Computed values

DFT-PBEsol predicts that NaAgCdGeSe4 [I-4] (-0.5% uniaxial strain along [100]) has a V/N of 26.8 A^3/atom. DFT-PBEsol predicts that intermetallic TiAg [No. 187] (SL with (m, n) = (3, 3)) has a V/N of 16.7 A^3/atom. In the lab, TiAg (P4/mmm) shows a volume of 17.17 Å³/atom (diffraction). DFT (r2SCAN) gives Pb3ZnSeTe3 [Amm2] a V/N of 33.1 A^3/atom. hybrid DFT (HSE06) gives Nb3N (niobium nitride) [No. 187] a V/N of 14.7 A^3/atom. DFT (r2SCAN) gives ordered Cd2Se0.5S0.5Po [No. 82] a V/N of 32.2 A^3/atom. MACE-MPA-0 (machine-learned potential) gives ordered Mg0.25Hg0.75O [No. 139] a V/N of 14.3 A^3/atom. PET-OMAD-S (machine-learned potential) predicts that ordered AgZnInTe1.5Se1.5 [No. 1] has a V/N of 28.4 A^3/atom. SevenNet-l3i5 (machine-learned potential) gives NaAlSnS4 (sodium aluminum tin sulfide) [No. 82] a V/N of 27.0 A^3/atom. DFT-PBEsol gives intermetallic RuCuIr2 [No. 225] a V/N of 13.6 A^3/atom. PET-OMat-S (machine-learned potential) gives intermetallic Sc2NbZn [No. 123] (-3.6% (100) biaxial strain) a V/N of 19.0 A^3/atom. PET-OMat-S (machine-learned potential) predicts that Zn2CdMg2PbSe6 [No. 8] has a V/N of 27.3 A^3/atom. DFT (r2SCAN) gives LiFeBr4 (lithium iron bromide) [No. 65] (remark: doubtful: it relaxed to a cell whose proportions differ from the given one's by over 8%) a V/N of 25.9 A^3/atom. modified Tersoff (force field) gives Si [No. 11] a V/N of 20.7 A^3/atom. In experiments on Si (Fd-3m), the volume is 20.02 Å³/atom (diffraction). hybrid DFT (HSE06) gives CrC (chromium carbide) [No. 225] (-1.6% (110) biaxial strain) a V/N of 8.7 A^3/atom. MS0 gives intermetallic TiIrZnAl [No. 216] (ε_[111] = -2%, uniaxial) a V/N of 14.1 A^3/atom. hybrid DFT (HSE06) gives RbAlBiH (rubidium aluminum bismuth hydride) [No. 156] a V/N of 28.3 A^3/atom. DFT-PBEsol gives ordered Sc0.4In0.4Al0.2N [No. 160] (pressurized to 4 GPa) a V/N of 11.0 A^3/atom. MS0 gives Ba3OSe2 [P-3m1] a V/N of 30.9 A^3/atom. DFT-PBEsol gives Sr3SSe2 [No. 71] a V/N of 28.7 A^3/atom. SevenNet-0 (machine-learned potential) predicts that intermetallic Au2Cu3 [No. 139] (pressurized to 3 GPa) has a V/N of 14.1 A^3/atom. vdW-DF-cx predicts that intermetallic Mg2IrPtCu4 [No. 139] has a V/N of 13.4 A^3/atom. HSE03 gives MoP (molybdenum phosphide) [No. 187] (+3% (11-20) biaxial strain) a V/N of 14.7 A^3/atom. Measurements on unstrained MoP (P-6m2) find a volume of 14.35 Å³/atom (diffraction). DFT (r2SCAN) predicts that intermetallic Ti2NbSn [No. 123] has a V/N of 18.2 A^3/atom. DFT-PBEsol gives PbCd4SeTe4 [I4/mmm] a V/N of 27.2 A^3/atom.